Simulation summary

PBE0@PBE predicts that the (100) surface of ZrO2 (P42/nmc) (14.3 Å film) has a theoretical band gap of 6.14 eV. In the lab, bulk ZrO2 (tetragonal, P42/nmc) shows a band gap of 5.8 eV.

HSE06@PBE gives Al5GaN6 (P31m) a theoretical band gap of 4.95 eV.

PBE+D4 predicts that a 2D sheet of InSbTe3 (R3m) (2 layers thick) has a theoretical band gap of 0.00 eV.

PBEsol gives L10 PdPt a theoretical band gap of 0.00 eV.

PBEsol predicts that TiC2O6 (C222) has a theoretical band gap of 2.75 eV.

LDA gives CoNiRu (Imm2) a theoretical band gap of 0.00 eV.

LDA gives HfVTe4 (P2/m) a theoretical band gap of 0.00 eV.

r2SCAN+D4 predicts that a 2D sheet of ordered GaTe0.5Se0.5 (R3m) (2 layers thick) has a theoretical band gap of 1.36 eV. When GaTe0.5Se0.5 (alloy, monoclinic, C2/m) is measured, the band gap is 1.8 eV (nanostructure, photoluminescence).

r2SCAN gives the (100) facet of ordered Sc0.6In0.4N (C2/m) (18.4 Å thick) (remark: doubtful: so small a gap may close between the k-points) a theoretical band gap of 0.02 eV.

PBEsol predicts that the (001) facet of Co3Ni2 (C2/m) (3.9 Å thick) has a theoretical band gap of 0.00 eV.

PBE predicts that the (11-20) surface of TaNbC2 (P-6m2) (5.5 Å film) has a theoretical band gap of 0.00 eV.

HSEsol gives ordered Ga0.5Al0.5N (R3m) a theoretical band gap of 3.95 eV.

HSE06 predicts that the (11-20) facet of AlBAs2 (R3m) (5.5 Å thick) has a theoretical band gap of 1.06 eV.

PBE gives a 2D sheet of WVS4 a theoretical band gap of 0.00 eV.

PBE0@PBE gives GaAl2P2As (Cm) a theoretical band gap of 2.83 eV.

AM05 gives zincblende ZnS (F-43m) a theoretical band gap of 2.17 eV. In the lab, ZnS (F-43m) shows a band gap of 3.6 eV (sphalerite, at Γ).